DFT results

Within PET-OMat-S (machine-learned potential), B2 AlRu (space group Pm-3m) (on the lattice of TiRu) is found to have an isotropic shear modulus μ (Hill approximation) of 75.49 GPa, a Young's modulus (Voigt–Reuss–Hill average) of 192.5 GPa, a C11 of 214.8 GPa, a C12 of 106.4 GPa, a C44 of 94.29 GPa and a ν_H of 0.275. As measured, unstrained AlRu (Pm-3m) has a shear modulus of 106 GPa (polycrystal, experimental column of Table 8) and a Poisson's ratio of 0.28 (polycrystal, experimental column of Table 8). As measured, unstrained AlRu (B2, Pm-3m) has a Young's modulus of 267 GPa.

zinc-blende GaSb (space group F-43m) was studied in PBE (remark: doubtful), where its isotropic shear modulus μ (Hill approximation) equals 27.54 GPa, its Young's modulus (Voigt–Reuss–Hill average) equals 68.54 GPa, its C11 equals 70.93 GPa, its C12 equals 31.59 GPa, its C44 equals 34.50 GPa and its ν_H equals 0.244. In the lab, GaSb (F-43m) shows a shear modulus of 34.2 GPa (isotropic average of measured elastic constants), a Young's modulus of 85 GPa (polycrystal, 298 K), a C11 of 89.7 GPa (302 K, ultrasonic pulse-echo), a C12 of 40.33 GPa (cubic, single crystal, 298 K), a C44 of 43.3 GPa (single crystal, 298 K, adiabatic) and a Poisson's ratio of 0.248 (isotropic average of measured elastic constants).

ILaNaSb (space group P4/mmm) was studied in PBE+D3 (remark: doubtful), where its isotropic shear modulus μ (Hill approximation) equals 19.17 GPa, its Young's modulus (Voigt–Reuss–Hill average) equals 49.42 GPa, its C11 equals 65.35 GPa, its C12 equals 50.64 GPa, its C13 equals 9.82 GPa and its C33 equals 82.32 GPa.

Within PBEsol, cubic BaPbO3 (space group Pm-3m) is found to have an isotropic shear modulus μ (Hill approximation) of 65.93 GPa, a Young's modulus (Voigt–Reuss–Hill average) of 165.7 GPa, a C11 of 228.6 GPa, a C12 of 55.80 GPa, a C44 of 54.96 GPa and a ν_H of 0.257.

Within PET-OMAD-S+D3(BJ) (machine-learned potential), NaPSSe (space group R3m) is found to have an isotropic shear modulus μ (Hill approximation) of 35.99 GPa, a Young's modulus (Voigt–Reuss–Hill average) of 89.13 GPa, a C11 of 116.5 GPa, a C12 of 34.16 GPa, a C13 of 30.93 GPa and a C33 of 90.21 GPa.

C4TaV3 (space group P-6m2) was studied in MACE-MPA-0 (machine-learned potential), where its isotropic shear modulus μ (Hill approximation) equals 55.01 GPa, its Young's modulus (Voigt–Reuss–Hill average) equals 152.5 GPa, its C11 equals 258.8 GPa, its C12 equals 232.1 GPa, its C13 equals 125.5 GPa and its C33 equals 566.8 GPa.

Within PET-OMAD-S (machine-learned potential), Al2As3Ga (space group Cc) is found to have an isotropic shear modulus μ (Hill approximation) of 36.52 GPa and a Young's modulus (Voigt–Reuss–Hill average) of 92.50 GPa.

Within PBEsol, CaO2Zn (space group R-3m) is found to have an isotropic shear modulus μ (Hill approximation) of 52.12 GPa, a Young's modulus (Voigt–Reuss–Hill average) of 139.6 GPa, a C11 of 225.1 GPa, a C12 of 121.2 GPa and a C13 of 90.81 GPa.

Within optB88-vdW, Ge2SSe (space group R-3m) is found to have an isotropic shear modulus μ (Hill approximation) of 42.88 GPa, a Young's modulus (Voigt–Reuss–Hill average) of 103.0 GPa, a C11 of 109.3 GPa, a C12 of 23.67 GPa, a C13 of 37.92 GPa and a C33 of 99.19 GPa.

Within PET-MAD-S 1.6 (machine-learned potential), BrK2Na2P (space group P4mm) is found to have an isotropic shear modulus μ (Hill approximation) of 8.62 GPa, a Young's modulus (Voigt–Reuss–Hill average) of 22.02 GPa, a C11 of 39.91 GPa, a C12 of -1.70 GPa, a C13 of 12.55 GPa and a C33 of 21.93 GPa.

Within PBEsol, BF4Li (space group P-43m) is found to have an isotropic shear modulus μ (Hill approximation) of 16.62 GPa, a Young's modulus (Voigt–Reuss–Hill average) of 44.20 GPa, a C11 of 72.89 GPa, a C12 of 28.35 GPa and a C44 of 13.65 GPa.

Within PET-MAD-S 1.6 (machine-learned potential), AgAuPt2 (space group P2/m) is found to have an isotropic shear modulus μ (Hill approximation) of 46.06 GPa, a Young's modulus (Voigt–Reuss–Hill average) of 126.9 GPa, a ν_H of 0.377, an isotropic aggregate V_P of 3.620 km s⁻¹, an isotropic aggregate V_S of 1.608 km s⁻¹ and a Debye characteristic temperature from elastic data of 213.5 K.

beta′-AgZn (space group Pm-3m) was studied in MACE-MPA-0 (machine-learned potential), where its isotropic shear modulus μ (Hill approximation) equals 19.88 GPa, its Young's modulus (Voigt–Reuss–Hill average) equals 55.44 GPa, its C11 equals 93.00 GPa, its C12 equals 84.51 GPa, its C44 equals 47.83 GPa and its ν_H equals 0.394. Measurements on AgZn (Pm-3m) find a C11 of 101.9 GPa (ultrasonic pulse-echo data of Matsuo 1980) and a C44 of 54.8 GPa (ultrasonic pulse-echo data of Matsuo 1980).

Within LDA, AlCuSSe (space group R3m) is found to have an isotropic shear modulus μ (Hill approximation) of 31.06 GPa, a Young's modulus (Voigt–Reuss–Hill average) of 82.29 GPa, a C11 of 145.4 GPa, a C12 of 69.98 GPa and a C13 of 38.92 GPa.

Within PBEsol, ordered NaTa0.5Nb0.5O3 (space group P4/mmm) is found to have an isotropic shear modulus μ (Hill approximation) of 112.5 GPa, a Young's modulus (Voigt–Reuss–Hill average) of 284.4 GPa, a C11 of 455.8 GPa, a C12 of 73.49 GPa and a C13 of 73.46 GPa.

trigonal Te (space group P3121) was studied in optB88-vdW, where its isotropic shear modulus μ (Hill approximation) equals 17.01 GPa, its Young's modulus (Voigt–Reuss–Hill average) equals 42.29 GPa, its C11 equals 39.13 GPa, its C12 equals 10.74 GPa, its C13 equals 25.32 GPa and its C33 equals 68.24 GPa. Experiment gives it a shear modulus of 16.7 GPa (A8), a Young's modulus of 41 GPa, a C11 of 32.57 GPa (trigonal, single crystal, 298 K), a C12 of 9 GPa (single crystal, 293 K, ultrasonic), a C13 of 25.7 GPa (trigonal, single crystal, 298 K) and a C33 of 70.8 GPa (trigonal, single crystal, 298 K).